DFT results

| compound | symmetry | system | functional | remark | result | experimental value |
|---|---|---|---|---|---|---|
| copper aluminate spinel | - | uniaxial [111] strain of +1%, laterally clamped | PBEsol | - | mean distance to the nearest neighbour 1.923 Å; shortest distance from O to its first shell of neighbours 1.913 Å; longest distance from O to its first shell of neighbours 1.962 Å | - |
| CuAgSc₂S₃Te | Cm, no. 8 | - | rMS-RPBEl | - | hole mass (harmonic mean over directions) 0.825 m_e | - |
| ordered Ti₂Ga₀.₅Al₀.₅N | P6̄m2, no. 187 | - | r2SCAN | - | density of states within about 0.2 eV of the Fermi level 0.421 states/eV per atom | - |
| ordered InP₀.₂₅As₀.₇₅ | Amm2, no. 38 | - | HSE06 | - | calculated smallest direct gap 0.350 eV | - |
| Co2PtCu4 | P1 | - | r2SCAN | - | formation energy 0.02 eV per atom | - |
| ordered Hf₀.₅Zr₀.₅O₂ | P2₁/c, no. 14 | - | PBE0@PBE | - | calculated smallest direct gap 6.399 eV | - |
| Ni₄Ru₃Al | Pmmm, no. 47 | - | MACE-MPA-0 (machine-learned potential) | - | volume 12.4 Å³ per atom | - |
| ordered SnHgSe₀.₅Te₁.₅ | C2/m, no. 12 | - | PET-MAD-S 1.6 (machine-learned potential) | - | volume 29.2 Å³ per atom | - |
| TaW₄Mo₄ | I4/mmm, no. 139 | - | EAM (force field) | - | shear modulus (Hill average) 127.8 GPa; Young's modulus (Hill average) 331.6 GPa; elastic constant C11 444.4 GPa; elastic constant C12 190.7 GPa; elastic constant C13 186.8 GPa; elastic constant C33 443.9 GPa | - |
| platinum monoboride (PtB) | I4₁/amd, no. 141 | - | MACE-MPA-0 (machine-learned potential) | doubtful: it relaxed to a cell whose proportions differ from the given one's by over 8% | formation energy 0.12 eV per atom | - |
| Ta₄Au | Fmmm, no. 69 | - | PBEsol | - | volume 17.5 Å³ per atom | - |
| SrB₂O₃F₂ | P31m, no. 157 | - | r2SCAN | - | shear modulus (Hill average) 71.68 GPa; Young's modulus (Hill average) 172.6 GPa; elastic constant C11 274.7 GPa; elastic constant C12 69.75 GPa; elastic constant C13 32.72 GPa | - |
| ordered InAs₀.₈₇₅Sb₀.₁₂₅ | R3, no. 146 | -1.5% strain applied along the [112̄0] axis | PBEsol | - | volume 26.1 Å³ per atom | - |
| SrPbO₂ | P3̄m1, no. 164 | in the BaSrO₂ lattice | HSE06 | - | calculated smallest direct gap 1.803 eV | - |
| CoNiAgAl₃ | I4/mmm, no. 139 | - | r2SCAN | - | volume 13.0 Å³ per atom | - |
| MgHg4SeTe4 | Imm2 | - | PET-OMat-S (machine-learned potential) | - | formation energy -0.33 eV per atom | - |
| TaMo2Pt2Al4 | C222 | at 4 GPa | HSE06 | - | calculated band gap 0.00 eV | - |
| monoclinic Cu₂SiS₃ | Cc, no. 9 | [100], [010] shear strain component = +5.4% | DD-RSH-CAM | - | calculated smallest direct gap 2.988 eV | unstrained Cu2SiS3 (Cc): band gap = 2.56 eV (powder) |
| Ga₅NP₄ | Imm2, no. 44 | - | r2SCAN | - | hole mass (harmonic mean over directions) 0.340 m_e | - |
| In₄Ga₃P₆Sb | R3m, no. 160 | - | r²SCAN+rVV10 | - | formation energy -0.33 eV per atom | - |
| Ga₂AlPAs₂ | P3m1, no. 156 | - | MACE-MPA-0 (machine-learned potential) | - | elastic constant C44 33.70 GPa; Poisson's ratio (Hill average) 0.287; Vickers hardness (empirical estimate) 5.761 GPa; longitudinal speed of sound in a polycrystal 5.482 km/s; transverse speed of sound in a polycrystal 2.995 km/s; elastic Debye temperature 351.8 K | - |
| ScSb₂O₄Cl | P4/mmm, no. 123 | - | SevenNet-l3i5 (machine-learned potential) | - | volume 15.2 Å³ per atom | - |
| Li₃AcSb₂ | P3̄m1, no. 164 | - | r2SCAN | - | volume 24.6 Å³ per atom | - |
| MgNiPt₃S₅O₃ | Cm, no. 8 | - | PBEsol | - | density of states within about 0.4 eV of the Fermi level 0.388 states/eV per atom | - |